DFT results

At the SevenNet-l3i5 (machine-learned potential) level, NiGaSn in F-43m (remark: without LO-TO splitting) shows a top optical phonon of 173 cm-1. At the DFT-PBEsol level, Y2CN2O2 in P63/mmc (+2.25% uniaxial strain along [0001], other dimensions held) (remark: without LO-TO splitting) shows a top optical phonon of 2178 cm-1. According to DFT (r2SCAN), V4Rh in I4/m (on the lattice of Ta4Rh) (remark: without LO-TO splitting) has a top optical phonon of 200 cm-1. According to MACE-MPA-0 (machine-learned potential), InScO<sub>3</sub> in Imma (remark: without LO-TO splitting) has a top optical phonon of 635 cm-1. At the DFT (r2SCAN) level, TaNbV<sub>3</sub> in Cm (6 GPa) (remark: without LO-TO splitting) shows a top optical phonon of 238 cm-1. According to hybrid DFT (HSE06), InAl<sub>3</sub>Sb<sub>4</sub> in P3m1 (+2% (11-20) biaxial strain) (remark: without LO-TO splitting) has a top optical phonon of 316 cm-1. At the DFT-PBEsol level, Ti<sub>2</sub>NbCu<sub>3</sub> in P-6m2 (remark: without LO-TO splitting) shows a top optical phonon of 251 cm-1. According to BEEF-vdW, CuAl in Pm-3m (+2.4% (001) biaxial strain) (remark: without LO-TO splitting) has a top optical phonon of 248 cm-1. At the DFT (r2SCAN) level, Ba3Pb2SnS6 in C2 (remark: without LO-TO splitting) shows a top optical phonon of 240 cm-1. At the DFT-PBEsol level, Ba<sub>2</sub>CaZn<sub>3</sub>O<sub>3</sub>S<sub>3</sub> in R3 (-3% (0001) biaxial strain) (remark: without LO-TO splitting) shows a top optical phonon of 543 cm-1. According to DFT-PBEsol, HfFeGa5 in P4/mmm (-1.2% uniaxial strain along [100]) (remark: without LO-TO splitting) has a top optical phonon of 314 cm-1. According to WC, hexagonal diamond Si (ε_[0001] = +1%, uniaxial) (remark: without LO-TO splitting) has a top optical phonon of 508 cm-1. Measurements on unstrained Si (4-layer polytype, P63/mmc) find a highest zone-centre phonon of 516 cm⁻¹ (powder, Raman at room temperature). According to SevenNet-l3i5 (machine-learned potential), Y2ScInN4 in Cmmm (-3% uniaxial strain along [010]) (remark: without LO-TO splitting) has a top optical phonon of 606 cm-1. According to PET-MAD-S 1.6 (machine-learned potential), CdInPSe in R3m (remark: without LO-TO splitting) has a top optical phonon of 299 cm-1. According to DFT (r2SCAN), Nb<sub>6</sub>Pt<sub>3</sub>CuNi<sub>2</sub> in C2/m (5 GPa) (remark: without LO-TO splitting) has a top optical phonon of 278 cm-1. At the hybrid DFT (HSE06) level, InVO<sub>4</sub> in I4<sub>1</sub>/a (at the lattice parameters of ScVO<sub>4</sub>) (remark: without LO-TO splitting) shows a top optical phonon of 890 cm-1. In experiments on unstrained InVO4 (Cmcm), the highest zone-centre phonon is 918 cm⁻¹ (Raman). According to hybrid DFT (HSE06), LaIrZn in P-6m2 (ε_[1-100] = +1.6%, uniaxial) (remark: without LO-TO splitting) has a top optical phonon of 221 cm-1. At the DFT-PBEsol level, BaAuSi<sub>2</sub>P<sub>3</sub> in P2<sub>1</sub>/m (remark: without LO-TO splitting) shows a top optical phonon of 494 cm-1. According to DFT-PBEsol, TiAgGa<sub>2</sub> in P4/mmm (remark: without LO-TO splitting) has a top optical phonon of 252 cm-1. According to MACE-MPA-0+D3(BJ) (machine-learned potential), BeCd<sub>2</sub>O<sub>3</sub> in Imm2 (-0.8% (001) biaxial strain) (remark: without LO-TO splitting) has a top optical phonon of 731 cm-1. At the SevenNet-0 (machine-learned potential) level, YZrBi in P4/nmm (remark: without LO-TO splitting) shows a top optical phonon of 150 cm-1. According to vdW-DF-cx, TiPd<sub>2</sub>O<sub>6</sub> in P-31m (remark: without LO-TO splitting) has a top optical phonon of 702 cm-1. According to WC, KAsF6 in R-3 (remark: without LO-TO splitting) has a top optical phonon of 660 cm-1. At the DFT-PBEsol level, Au<sub>4</sub>Zr<sub>2</sub>Se<sub>3</sub>S<sub>3</sub> in Cm (remark: without LO-TO splitting) shows a top optical phonon of 409 cm-1.